Calculated properties

Calculations on the neutral V_Li defect in hexagonal antiperovskite LiBa3N (30-atom host supercell, chemical potentials taken from the elemental phases) with PET-OMat-S (machine-learned potential) yield an E_form of 0.2 eV.

Calculations on monoclinic Bi2P2Te2S (space group P2/m, No. 10) with DFT-PBE yield a N(E) within ~0.4 eV of EF of 0.383 states/eV per atom.

With DFT-PBE, we obtain for rhombohedral AlGa3P2As2 (space group R3m, No. 160) a max. Γ phonon freq. (computed cell) of 422.8 cm-1.

Calculations on the Nb_Mo defect (next to 6 Se) in hexagonal MoSeTe (space group P-6m2, No. 187) (1 out of 8) with DFT (LDA) (remark: doubtful: it includes the strain energy of another functional's geometry) yield a substitution energy of -0.8 eV.

Calculations on the Cd_In defect in orthorhombic In2Ga5P7 (space group Imm2, No. 44) (1 out of 4) with DFT-PBEsol yield a cell length a of 3.873 Å, a b-axis lattice constant of 27.71 Å, a lattice parameter c of 5.587 Å, an average distance from the impurity site to the 4 nearest atoms of 2.509 Å and a relative change in volume per atom of -0.450 %.

Calculations on monoclinic lithium hafnate(1 0 0) surface (space group C2/m, No. 12) (18.7 Å thick layer) with DFT-PBEsol yield an E_vac − E_CBM of 2.0 eV.

Calculations on a sheet of InBr3 (space group C2/m) (1 layer) with LAK (remark: doubtful) yield a conduction-band effective mass of 1.56 mₑ.

Calculations on the O_N defect (next to 1 Ge and 3 Zn) in rhombohedral zinc germanium nitride (space group R3m, No. 160) (at a (0001) biaxial strain of -0.8% (ordered structure's axes), site fraction 1/14) with PBE+D3 (remark: doubtful: it includes the strain energy of another functional's geometry) yield a substitution energy of -2.0 eV.

With DFT-PBEsol, we obtain for In substituting for Ge in a sheet of GeS2 (8.33% In) a work function of 5.7 eV.

Calculations on HfSnSi2O8 (space group P1) with revPBE (remark: doubtful: it includes the strain energy of another functional's geometry) yield an excess enthalpy over a mechanical mixture of C2 HfSi3O8 and C2 HfSn3O8 of 9.840 meV/atom.

As measured, Li2MgMn3O8 (P4332) has a net moment of 0.643 μB/atom (roughly, at 1.8 K, by magnetisation measurements, on a polycrystal). With DFT-PBE, we obtain for Li2MgMn3O8 (space group R-3m) a net spin moment of 0.6 μB/atom.

With r2SCAN+rVV10, we obtain for the Ag_Cd defect in rhombohedral CdSiN2 (space group R3m, No. 160) (1 out of 7) (remark: doubtful: it includes the strain energy of another functional's geometry) a substitution energy of 1.1 eV.

With HSE06@PBE, we obtain for the (11-20) surface of Ca2SbCl (space group P3m1) (11.4 Å film) a theoretical bandgap energy of 1.9 eV.

With DFT-r2SCAN, we obtain for the (0 0 1) surface of clausthalite (lead selenide) (15.5 Å thick layer) an average nearest-neighbor distance of 2.953 Å, a slab thickness between the outermost nuclei of 12.20 Å and a min. internuclear distance of 2.902 Å.

With SCC-DFTB (tight binding), we obtain for β-tin silicon(0 0 1) surface (space group I4_1/amd, No. 141) (6.6 Å thick layer) a N(E) within ~0.4 eV of EF of 0.379 states/eV per atom.

With DFT (LDA), we obtain for trigonal MnCoSeTe(11-20) surface (space group P3m1, No. 156) (8.0 Å thick layer) (remark: doubtful) a work function of 4.8 eV.

Calculations on the neutral V_Bi defect (site 3 of 4) in monoclinic CsBi (space group P2_1/c, No. 14) (32 atoms/cell) with DFT-PBE yield a max. displacement of host atoms of 0.432 Å.

Experiment gives InSe (phase not stated) a formation enthalpy of -28 kcal/mol (298 K). With r2SCAN+rVV10, we obtain for ε-indium monoselenide (remark: doubtful: it includes the strain energy of another functional's geometry) a ΔHf of -0.7 eV per atom.

With DFT-PBEsol, we obtain for the neutral V_Sc defect (site 2 of 2) in rhombohedral Sc2GaAlS6 (space group R3, No. 146) (30-atom host supercell, chemical potentials taken from the elemental phases) an E_form of 8.3 eV.

With SCAN, we obtain for the As_S defect in trigonal CsLi3S2 (space group P-3m1, No. 164) (1 out of 12) a theoretical maximum bandgap in the neighbourhood of the Fermi energy of 1.806 eV and a theoretical HOMO-LUMO gap of 0.000 eV.

With DFT-PBE, we obtain for monoclinic MgCdZn3O5 (space group Cm, No. 8) an excess enthalpy over a mechanical mixture of Imm2 Mg2Zn3O5 and Imm2 Cd2Zn3O5 of -1.067 meV/atom.

With PBE+D4, we obtain for a sheet of rhombohedral Sb2Se3 (space group R-3m) (2 layers) a cleavage energy of 0.4 J m⁻².

With HSE06@PBE, we obtain for the (100) surface of InGa2P3 (space group I-4m2) (3.9 Å film) an ionization potential of 5.7 eV.

Calculations on tetragonal RhNiAs (space group P4/nmm, No. 129) with LAK yield a N(E) within ~0.4 eV of EF of 0.213 states/eV per atom.

With DFT-PBE, we obtain for the Ca_Cs defect in rhombohedral cesium cadmium fluoride (space group R-3m, No. 166) (at a (111) biaxial strain of +3% (ordered structure's axes), site fraction 1/8) (remark: doubtful) a substitution energy of -0.3 eV.

With DFT (LDA), we obtain for tetragonal Li2FeNiO4(1 0 0) surface (space group I-4m2, No. 119) (3.9 Å thick layer) a N(E) within ~0.2 eV of EF of 0.428 states/eV per atom, a spin polarization ratio near the Fermi energy of -28.40 % and a maximum site-projected spin moment of 2.480 Bohr magnetons.

As measured, PbTiO3 (P4mm) has a volume of 12.62 Å³/atom (298 K, diffraction). Calculations on tetragonal lead titanate with LAK (remark: doubtful: it relaxed to a cell whose proportions differ from the given one's by over 8%) yield a volume of 14 Å3/atom.

With MS2, we obtain for monoclinic GaAl3As2P2 (space group Pm, No. 6) (remark: doubtful: it includes the strain energy of another functional's geometry) a ΔHf of -0.6 eV per atom.

With PBE+D3(BJ), we obtain for a (001)-oriented film of BaAgO2 (ca. 9 Å thick, in the ordered crystal's own setting, outermost Ba sites occupied by Mg) an ionization potential of 5.1 eV.

Calculations on the (11-20) surface of alpha-NaFeO2 (space group R-3m) (6.1 Å film) with DFT-PBE (remark: not the ground state) yield an average nearest-neighbor distance of 1.916 Å, a slab thickness between the outermost nuclei of 6.055 Å and a min. internuclear distance of 1.812 Å.

Calculations on orthorhombic chromium tetraboride(1 1 0) surface (space group Immm, No. 71) (7.3 Å thick layer) with DFT-PBEsol (remark: doubtful) yield an average nearest-neighbor distance of 1.768 Å, a slab thickness between the outermost nuclei of 5.550 Å and a min. internuclear distance of 1.641 Å.

With DFT (LDA), we obtain for rhombohedral GeSb2Se4 (space group R3m, No. 160) a volume of 25 Å3/atom.